Calculated properties

- calcium hafnate in R3c, rhombohedral: DFT-HSE06 theoretical smallest direct band-gap energy E_g,dir 6.42 eV
- Ba4Ni3O9 in C2: r2SCAN+U mean atomic volume 14.3 Å³/atom
- KPaSe3 in Pm-3m, cubic: r2SCAN+rVV10 heat of formation -1.54 eV per atom
- Li4ThGeN4 in P2_1/m, monoclinic: DFT-r2SCAN heat of formation -0.84 eV per atom
- Y(OH)F2·H2O in Pnma: r2SCAN+rVV10 heat of formation -2.53 eV per atom
- ScRh2Al3 in P6/mmm: DFT-r2SCAN calculated density 5.64 g cm⁻³, energy relative to competing phases 108 meV/atom, cohesive energy (E_coh) 5.17 eV per atom, density of states at the Fermi energy 0.59 per eV per atom
- EuMg2Ge2 in P4/mmm: DFT-r2SCAN mean atomic volume 22.4 Å³/atom
- SmBiTe in P4/nmm, tetragonal: the Hubbard-I limit (on PBEsol, with multiplets scaled to measurement) unoccupied 4f level position (E_F = 0) 1.12 eV, Hubbard-I lanthanide valency 3
- Cs2SnI4Br2 in Imm2, orthorhombic: DFT-HSE06 theoretical smallest direct band-gap energy E_g,dir 1.06 eV [lab value: Cs2SnI4Br2 (alloy, Fm-3m): band gap = 1.4 eV (film, from diffuse reflectance spectra)]
- CoV3O6 in P1, triclinic: r2SCAN+U theoretical E_g 0.40 eV
- CsTlCl3 in Fm-3m: DFT-r2SCAN heat of formation -1.57 eV per atom
- LiYb2F5 in I4_1/a, tetragonal: DFT-r2SCAN mean atomic volume 11.9 Å³/atom
- KYCo2O6 in P4/mmm, tetragonal: DFT-r2SCAN calculated density 5.43 g cm⁻³, cohesive energy (E_coh) 4.96 eV per atom, density of states at the Fermi energy 0.30 per eV per atom
- CsK2As in Fm-3m, cubic: DFT-HSE06 theoretical E_g 1.73 eV
- Ni3SnC in Pm-3m, cubic: DFT-r2SCAN net spin moment 0.00 μB per atom
- SrHf2O4F2 in C2/c: DFT-r2SCAN heat of formation -3.86 eV per atom